## Ba2ZrSnO6 [P4/mmm, no. 123], +3% biaxial strain in (100), no Poisson relaxation
DFT (PBE) results
calculated minimum direct energy gap: 1.997 eV
experiment: unstrained BaZr0.5Sn0.5O3 (alloy, Pm-3m): band gap = 4.2 eV (UV-vis diffuse reflectance at room temperature)

## InGa3P3As [Cm], -3% biaxial strain in the (001) plane, other dimensions held
HSE06@PBE results
calculated minimum direct energy gap: 1.926 eV

## Al2PBr [R3m, no. 160], fixed Ga2PBr cell
GW (G0W0 from PBEsol) results
calculated minimum direct energy gap: 1.400 eV

## Ga2AlN3 [Cm, no. 8]
PBE0@PBE results
calculated minimum direct energy gap: 4.538 eV
experiment: Ga2AlN3 (alloy, P63mc): band gap = 4.09 eV (film, photoluminescence peak)

## AlBN2 [P-4m2, no. 115], biaxially strained by -2% in the (100) plane
GW (G0W0 from PBE) results
calculated minimum direct energy gap: 4.253 eV

## SiO2 [P213]
PBE0@PBE results
calculated minimum direct energy gap: 8.174 eV
experiment: SiO2 (P42/mnm): optical gap = 8.75 eV (single crystal, 290 K, optical absorption threshold)

## wurtzite InAs
PBEsol0 results
calculated minimum direct energy gap: 0.971 eV
experiment: InAs (wurtzite, P63mc): band gap = 0.48 eV (nanostructure, 10 K, polarized photocurrent spectroscopy)

## MoSTe [R3m, no. 160], at a pressure of 4 GPa
PBE+D3(BJ) results
calculated minimum direct energy gap: 1.585 eV

## ZnGaAlO4 [Imma, no. 74], biaxially strained by +1.5% in the (100) plane
PBE0@PBE results
calculated minimum direct energy gap: 5.572 eV

## WMoS4 [C2/m, no. 12], at a pressure of 1.5 GPa
HSEsol results
calculated minimum direct energy gap: 2.057 eV
experiment: Mo0.5W0.5S2 (alloy, P63/mmc) at ambient pressure: smallest direct gap = 1.86 eV (300 K, A exciton transition energy, exciton binding not added)

## Au5HCl4 [I4/mmm, no. 139]
B3LYP results
calculated minimum direct energy gap: 1.230 eV

## InAl3P4 [Pm, no. 6], at a pressure of 0.5 GPa
HSE06@PBE results
calculated minimum direct energy gap: 2.472 eV

## Ruddlesden–Popper Li2SrTa2O7 [I4/mmm, no. 139]
AM05 results
calculated minimum direct energy gap: 2.571 eV
experiment: Li2SrTa2O7 (Cmcm): optical gap = 3.9 eV (roughly, at an unstated temperature, by diffuse reflectance, on a powder)

## AuInCr4S8 [F-43m, no. 216], spin polarisation off
DFT (PBEsol) results
calculated minimum direct energy gap: 0.638 eV

## Zn2GeSiN4 [Pc], +1% biaxial strain in the (100) plane, other dimensions held
DFT (PBEsol) results
calculated minimum direct energy gap: 2.323 eV

## cubic BaTiO3 [Pm-3m, no. 221], biaxially strained by -0.8% in the (001) plane
r2SCAN meta-GGA results
calculated minimum direct energy gap: 2.281 eV
experiment: unstrained BaTiO3 (Pm-3m): band gap = 3.41 eV (thermal gap from high-temperature equilibrium conductivity (above 600 C), conductivity minimum vs PO2)